Simulation summary

Crystal; Symmetry; System; Method; Remark; Result; observed
CoPtPdZn; Pmm2; +2% biaxial strain in the (100) plane; PBE; -; "density of states at the Fermi level 0.869 states/eV per atom; mean Fermi velocity 2.883 10⁵ m/s; spin polarisation near the Fermi level -68.56 %; largest spin moment on one atom 2.013 μB; energy relative to the unstrained cell 10.31 meV/atom; mean in-plane stress, positive in tension 5.762 GPa"; -
Li2AgTl; Fm-3m, no. 225; -; PBE; -; "density 7.493 g/cm³; mean distance to the nearest neighbour 2.863 Å; lattice constant a 6.612 Å; mean distance from the Tl site to its 8 nearest neighbours 2.863 Å"; -
wurtzite SiC; -; under biaxial strain of -1.2% in the (10-10) plane; PBE; -; electron effective mass 0.36 electron masses; unstrained SiC (phase not stated): electron mass 0.6 m_e
Sb2Te3; -; nanosheet, -3% in-plane biaxial strain; PBE; -; electron affinity 3.9 eV; -
ordered Sc0.8Al0.2N; R-3m, no. 166; +2.4% [11-20]/[1-100] shear strain; PBE; -; "mean distance to the nearest neighbour 2.191 Å; shortest distance from N to its first shell of neighbours 2.104 Å; longest distance from N to its first shell of neighbours 2.253 Å"; -
TaHfC2; P4/mmm, no. 123; fixed TaNbC2 cell; PBEsol; -; "mean distance to the nearest neighbour 2.223 Å; mean distance from the Hf site to its 6 nearest neighbours 2.223 Å"; -
ordered In0.2Ga0.4Al0.4As; Cm, no. 8; -; revTPSS; -; hole mass (harmonic mean over directions) 0.156 m_e; -
Sb2Se2Te; R3m, no. 160; under biaxial strain of -1.5% in the (0001) plane; PBE+D3(BJ); -; lowest optical phonon at the zone centre (negative if imaginary) 51.50 cm⁻¹; -
elpasolite Rb2KFeF6; -; -; WC; -; volume 17 Å³ per atom; volume 17.44 Å³/atom (293 K, diffraction)
SrRuS3; Pm-3m, no. 221; -; PBE; -; "density of states within about 0.2 eV of the Fermi level 0.695 states/eV per atom; spin polarisation near the Fermi level -36.96 %; largest spin moment on one atom 1.592 μB"; -
Ba3V4O9; C2, no. 5; -; PBE+U; -; magnetic moment 0.5 μB per atom; -
CdSb; Pbca, no. 61; under biaxial strain of +1.5% in the (001) plane; LDA; -; "energy relative to the unstrained cell 3.190 meV/atom; mean in-plane stress, positive in tension 1.305 GPa"; -
Sn2SiGe3; Cm; +0.5% uniaxial strain along [010]; PBEsol; -; "density of states within about 0.4 eV of the Fermi level 0.123 states/eV per atom; energy relative to the unstrained cell 0.146 meV/atom; uniaxial stress, positive in tension 0.463 GPa"; -
ZnSnO3; C2/m, no. 12; +0.75% [100]/[010] shear strain; rigid-ion Morse (force field); -; "energy relative to the unstrained cell 0.150 meV/atom; shear stress 0.519 GPa"; -
In2GaAl3N6; Cm; -; PET-OMat-S (machine-learned potential); without LO-TO splitting; highest zone-center phonon 741 cm⁻¹; -
Ca6AuSiN2; Fm-3m; on the lattice of Ca6SiGeN2; SCAN; -; theoretical band gap 0.0 eV; -